Computed values

Crystal	Space group	Case	Functional	Remark	Magnetic moment [μB/atom]	experiment
TiVMn2S8	P-1	-	vdW-DF-cx	-	0.55	-
Pt3Ni2Al	Cmmm	-	hybrid DFT (HSE06)	doubtful: the cells may be in different spin or electronic states, so their differences needn't come from the stated change	0.45	-
florenskyite (FePTi)	-	(0 0 1) facet, film 10.1 angstroms in thickness	DFT (r2SCAN)	doubtful	0.28	-
Mg3Ni2O6	I4/mmm, tetragonal	-	DFT (r2SCAN)	-	0.18	-
Co5Ni	Pm	-	rSCAN	-	1.60	-
Ni3Pd2	R-3m, rhombohedral	(10-11) facet, film 4.5 angstroms in thickness	r2SCAN+rVV10	-	0.64	-
Nb2Co7	C2/m	(001) surface, 11.7 Å film	hybrid DFT (HSE06)	doubtful: the cells may be in different spin or electronic states, so their differences needn't come from the stated change	1.19	-
Cr3Fe	R-3m, rhombohedral	-	DFT-PBEsol	-	0.44	-
InNbS2	-	(11-20) film, about 8 Å thick, with vanadium in place of the outermost niobium	hybrid DFT (HSE06)	-	0.18	-
Fe2Ge2Y	I4/mmm, tetragonal	(1 0 0) facet, film 3.9 angstroms in thickness	DFT-PBEsol	-	0.55	-
Co6MoPt6Ti2W	I-42m, tetragonal	-	DFT (r2SCAN)	-	0.49	-
zircon-type CrEuO4	-	(1 0 0) facet, film 3.6 angstroms in thickness	DFT (r2SCAN)	-	1.17	-
fluorite-type neptunium dihydride	-	-	DFT (LDA)	not the ground state	1.24	-
barium ruthenium trioxide	Imma, orthorhombic	-	DFT (r2SCAN)	doubtful	0.42	BaRuO3 (3C cubic perovskite, Pm-3m): saturation moment per atom 0.16 μB
MgNi3	P6_3/mmc, hexagonal	(0001) facet, film 6.2 angstroms in thickness	DFT (r2SCAN)	doubtful	0.40	-
BaIrO6Pt	P312, trigonal	-	hybrid DFT (HSE06)	-	0.33	-
manganese aluminum	-	(100) film, film thickness ~8 Å, plane indexed on the ordered lattice, In replacing the outermost Al atoms	hybrid DFT (HSE06)	-	1.77	-
NaNiO2	P21/c	(010) surface, 7.5 Å film	DFT (r2SCAN)	-	0.25	-
InPd8	-	(110) film, approximately 12 Å thick, {100} in cubic notation, with nickel replacing the outermost palladium	DFT (r2SCAN)	-	0.36	-
AlFeMnNb	F-43m, cubic	(1 1 0) facet, film 6.2 angstroms in thickness	DFT (LDA)	-	0.50	-
DyLiSe2	R-3m, rhombohedral	(11-20) facet, film 4.0 angstroms in thickness	PBEsol+SOC	-	1.23	-
AsNi10PV2	I4/mmm, tetragonal	-	hybrid DFT (HSE06)	-	0.29	-
Fe2Ga3InSe8	C2, monoclinic	-	DFT-PBEsol	-	0.57	-
Mn2O7Ta2	C2/m, monoclinic	(1 1 0) facet, film 10.5 angstroms in thickness	hybrid DFT (HSE06)	not the ground state	0.91	-
Cl6MnSnTl2	R-3, rhombohedral	(11-20) facet, film 14.8 angstroms in thickness	DFT-PBEsol	not the ground state	0.50	-
Ni5Pt3	R3m, rhombohedral	(11-20) facet, film 6.6 angstroms in thickness	DFT (r2SCAN)	-	0.69	-
MoMn2Ga	Fm-3m	-	optB86b-vdW	doubtful	1.21	-
Fe2Mg	P6_3/mmc, hexagonal	(10-10) facet, film 4.1 angstroms in thickness	r2SCAN+rVV10	-	1.83	-
AuCoNa2O4	Amm2, orthorhombic	(0 1 0) facet, film 9.0 angstroms in thickness	DFT-PBEsol	not the ground state	0.25	-
Cs2F6MgMn	P4/mmm, tetragonal	-	RS-DDH	-	0.50	-
FeKMo2O8	P-3m1, trigonal	-	PBEsol+SOC	-	0.42	-
neptunium phosphide	Pm-3m, cubic	-	LDA (VWN)	-	1.85	-